Formula, Space group, System, Functional, Remark, Result, lab value
tetragonal Ac2TeSeF2, P4/nmm, -, r2SCAN+rVV10, -, theoretical VBM–CBM gap 1.30 eV, -
monoclinic FeF2, C2/m, -, HSE, -, redshift of the HSE06 gap Eg upon FM alignment of the moments 0.18 eV; FM-state bandgap (HSE06) 3.33 eV, -
hexagonal LaRu2Ga3, P6/mmm, -, GGA-PBE, -, net magnetic moment μ 0.00 μ_B/atom, -
monoclinic FePO4·H2O, C2/c, -, r2SCAN+U, -, modulus of rigidity 45 GPa; Young's modulus (Y) 113 GPa, -
tetragonal Tl2GeTe5, P4/mbm, -, r2SCAN+rVV10, -, theoretical VBM–CBM gap 0.00 eV, band gap = 0.17 eV (Seebeck curve shape)
orthorhombic HfIBr2, Amm2, -, HSE06 with spin-orbit coupling, -, "Rashba spin-orbit coupling parameter at the bottom of the conduction band in HSE06 0.12 eV Å; single-axis share of the spin texture at the conduction band minimum in HSE06 59 %; overall weight of one spin axis in the CB-edge spin texture with the HSE06 hybrid functional 59 %; valence-band-edge valley splitting calculated with HSE06 0.000 meV; HSE06 lowest direct band gap minus fundamental band gap, both including spin–orbit coupling 0.07 eV", -
trigonal K2Au3Sb2, P3m1, -, r2SCAN+rVV10, -, volume 33.2 Å³ per atom, -
LaHfSbO6, P312, -, r²SCAN, -, net magnetic moment μ 0.00 μ_B/atom, -
orthorhombic RbLi3BeO3, Aem2, -, HSE, -, theoretical minimum vertical gap between the valence and conduction bands 6.22 eV, -
KAlICl3, Pna21, -, r²SCAN, -, crystal density 2.56 g/cm^3; signed distance to the hull of all other phases (positive above) 12 meV atom⁻¹; cohesive energy (E_coh) 3.40 eV per atom, -
cubic Rb2LiGdCl6, Fm-3m, -, GGA-PBE, -, volume 29.1 Å³ per atom, -
Ba3NbVO8, R3m, -, r²SCAN, -, heat of formation -3.15 eV per atom, -
hexagonal LiYGa4, P-6m2, -, r²SCAN, -, modulus of rigidity 55 GPa; Young's modulus (Y) 130 GPa, -
Pb2GaCl7, P31m, -, r2SCAN+rVV10, -, net magnetic moment μ 0.00 μ_B/atom, -
Cu5Se2S10, P2/m, -, r2SCAN+rVV10, -, crystal density 4.48 g/cm^3; signed distance to the hull of all other phases (positive above) 36 meV atom⁻¹; cohesive energy (E_coh) 3.50 eV per atom; DOS(EF) 0.45 per eV per atom, -
tetragonal BaGd2P2, I4/mmm, -, r²SCAN, -, highest magnetic moment on any atom 7.10 μ_B; μ_0M_s 0.00 T; spin polarization ratio at the Fermi energy (absolute value) 0.0 %; FM stabilisation energy against the most favourable competing order -7 meV per magnetic atom, -
6H-perovskite Ba4Sb2O9, P63/mmc, -, r²SCAN, -, net magnetic moment μ 0.00 μ_B/atom, -
cubic MnCoIrSi, F-43m, pair: Co Ir, a learned potential, -, "lowest two-atom swap energy from a machine-learned potential (MLIP-relaxed cells, no DFT relaxation) 0.21 eV; MLIP energy of the most stable alternative ordering relative to the crystal (smallest cells, or any cell if clearly below the crystal, relaxed with the MLIP but not DFT) 3 meV atom⁻¹", -
B2O3, Cc, -, r²SCAN, -, crystal density 1.97 g/cm^3; cohesive energy (E_coh) 6.70 eV per atom, "B2O3 (amorphous, vitreous): density = 1.844 g/cm³ (298 K); B2O3 (phase not stated): cohesive energy = 6.467 eV per atom (heats of formation)"
monoclinic CoCl2, P21/c, -, HSE, -, theoretical VBM–CBM gap 3.72 eV, "CoCl2 (R-3m): optical gap = 3.35 eV (single crystal, charge-transfer absorption edge)"
tetragonal Fe5AsS4, P4/n, -, r2SCAN+rVV10, -, highest magnetic moment on any atom 2.88 μ_B; μ_0M_s 0.00 T, -
K4Cu3Cl8, I4/mmm, -, r2SCAN+rVV10, -, FM stabilisation energy against the most favourable competing order -6.4 meV per magnetic atom, -
orthorhombic SrCoN, Cmcm, "j: 0.6, double counting: following, kelvin: 600", "PBEsol+DMFT at 600 K with J = 0.6 eV, paramagnetic", -, DMFT bandgap Eg in the PM phase 0.0 eV; m*/m_band (DMFT) 2.8; Sommerfeld parameter γ per f.u. in dynamical mean-field theory (DMFT) 23.4 mJ/(mol K²); largest persistent on-site moment along one axis in the paramagnetic DMFT solution 0.9 μ_B; largest instantaneous local magnetic moment along one axis from DMFT 1.59 μ_B, -
monoclinic TlReOCl4, C2/m, -, r2SCAN+rVV10, -, current spin polarization P (maximized over direction) 0.0 %; largest altermagnetic band splitting 0.00 eV; average altermagnetic spin splitting 0.000 eV, -
tetragonal RbSrSb, P4/nmm, -, r²SCAN, -, net magnetic moment μ 0.00 μ_B/atom, -
MnTcF6, R-3, -, r²SCAN, -, theoretical minimum vertical gap between the valence and conduction bands 1.86 eV, -
rhombohedral KAg(CN)2, R-3, -, r²SCAN, -, theoretical VBM–CBM gap 3.16 eV, -
TaRu3, Pm-3m, -, r²SCAN, -, volume 14.5 Å³ per atom, -
trigonal Ca6PbSn2, P-3m1, -, r²SCAN, -, crystal density 3.51 g/cm^3; signed distance to the hull of all other phases (positive above) 13 meV atom⁻¹; cohesive energy (E_coh) 3.16 eV per atom, -
tetragonal SrFe2As2, I4/mmm, -, GGA-PBE, -, crystal density 6.12 g/cm^3; signed distance to the hull of all other phases (positive above) -38 meV atom⁻¹; cohesive energy (E_coh) 4.03 eV per atom; DOS(EF) 0.18 per eV per atom, "density = 6.098 g/cm³ (ThCr2Si2 type, single crystal, 250 K, single-crystal x-ray diffraction)"
monoclinic LiAgCuMnO4, Pm, -, r2SCAN+U, the magnetic order is undecided, highest magnetic moment on any atom 2.64 μ_B; μ_0M_s 0.27 T; FM stabilisation energy against the most favourable competing order -51 meV per magnetic atom, -
cubic Ti6CSb2N, Fm-3m, -, GGA-PBE, -, heat of formation -0.69 eV per atom, -